Be [P63/mmc] was studied in DFT-r2SCAN, where its volume equals 7.9 Å³/atom. Measurements on it find a volume of 8.11 Å³/atom (diffraction). cuprous chromite (CuCrO$_2$) [R-3m] was studied in rVV10, where its formation energy equals -1.60 eV/atom. Experimentally, CuCrO2 (R-3m) has a formation enthalpy of -670.8 kJ/mol (delafossite 3R, powder, 298 K, third-law analysis of literature emf data with measured heat capacity). delta-yttrium sulfide was studied in DFT-r2SCAN, where its lattice constant a equals 10.200 Å and its cell angle β equals 98.64 degrees. Ba2YCu3O7 [Pmmm] was studied in r²SCAN+D4, where its volume equals 13.1 Å³/atom. Experiment gives it a volume of 13.24 Å³/atom (diffraction).